In the lab, IrCuB (Fdd2) shows a volume of 11.74 Å³/atom (diffraction). With r²SCAN, we obtain for IrCuB in Fdd2 a volume per atom of 11.7 Å³/atom. With r²SCAN, we obtain for KIrSe2 in P-3m1 a volume per atom of 23.2 Å³/atom. Calculations on Nb2Pt3 in Immm with r²SCAN yield a volume per atom of 16.1 Å³/atom. With r²SCAN, we obtain for Ba3Ga3NbSi2O14 in P321 a volume per atom of 14.3 Å³/atom. Calculations on NbPt6Ga in P4/mmm with r²SCAN yield a volume per atom of 15.3 Å³/atom. With r2SCAN0, we obtain for KBaP3O9·3H2O in P-1 a volume per atom of 12.2 Å³/atom. With r2SCAN+rVV10, we obtain for Cd2ZnSe3 in Imm2 a volume per atom of 26.2 Å³/atom. Calculations on Mg3IrO6 in R-3 with r²SCAN yield a volume per atom of 10.8 Å³/atom. With revTPSS, we obtain for YNbGe in P4/nmm a volume per atom of 20.9 Å³/atom. Calculations on NiFeS4 in P21/c with r²SCAN yield a volume per atom of 14.2 Å³/atom. Calculations on K3AsSe3 in P2_13 with r2SCAN+rVV10 yield a volume per atom of 31.9 Å³/atom. Calculations on Rh4InAs3 in Imm2 with r²SCAN yield a volume per atom of 16.4 Å³/atom.